Experimentally, LiNbO3 (R3c) has a formation enthalpy of -1342 kJ/mol (rhombohedral, powder, 298 K, oxide melt solution calorimetry with thermochemical cycle). ferroelectric lithium metaniobate was studied in DFT-r2SCAN, where its formation enthalpy equals -2.80 eV/atom.

Within PET-OMat-S+D3(BJ) (machine-learned potential), monoclinic CdZn5Se5Te in Cm, No. 8 is found to have a formation enthalpy of -0.58 eV/atom.

TaWMoP3 in P3m1 was studied in DFT-PBEsol, where its formation enthalpy equals -0.75 eV/atom.

Within DFT-PBEsol, Mg6SiSnGe in Imm2 (remark: doubtful: it includes the strain energy of another functional's geometry) is found to have a formation enthalpy of -0.20 eV/atom.

Within DFT-PBE, trigonal CdHg2STe2 in P3m1, No. 156 is found to have a formation enthalpy of -0.29 eV/atom.

Sn3Si5GeC9 in P31m was studied in SevenNet-0 (machine-learned potential), where its formation enthalpy equals 0.27 eV/atom.

monoclinic TaNbPt2SSe7 in Pm, No. 6 was studied in PBE+D3(BJ), where its formation enthalpy equals -0.54 eV/atom.

GaScO3 in C2/m was studied in DFT-PBE, where its formation enthalpy equals -2.71 eV/atom.

Within PBE+D3(BJ), a two-dimensional crystal of 2H-stannic sulfide in P-3m1, No. 164 (number of layers: 1) is found to have a formation enthalpy of -0.48 eV/atom.

Within SevenNet-l3i5 (machine-learned potential), Ti2Ni2SiGe in Pmn21 is found to have a formation enthalpy of -0.79 eV/atom.

Within DFT-PBE, monoclinic Au9HgSn2 in C2, No. 5 is found to have a formation enthalpy of -0.03 eV/atom.

In experiments on CdSe (P63mc), the formation enthalpy is -0.707 eV/atom (300 K). Within optB88-vdW, cadmoselite (cadmium(II) selenide) (remark: doubtful: it includes the strain energy of another functional's geometry) is found to have a formation enthalpy of -0.57 eV/atom.

In experiments on InS (Pnnm), the formation enthalpy is -138.1 kJ/mol (298.15 K). Within vdW-DF, InS in I4/mcm is found to have a formation enthalpy of -0.66 eV/atom.

monoclinic HfTiGe2Si2 in C2, No. 5 was studied in SevenNet-l3i5 (machine-learned potential), where its formation enthalpy equals -0.46 eV/atom.

Within PW91, rhombohedral Cd2ZrTiO6 in R3, No. 146 (remark: doubtful: it includes the strain energy of another functional's geometry) is found to have a formation enthalpy of -2.33 eV/atom.

monoclinic ScBiSb2Te6 in Pm, No. 6 was studied in PBE+D3(BJ), where its formation enthalpy equals -0.41 eV/atom.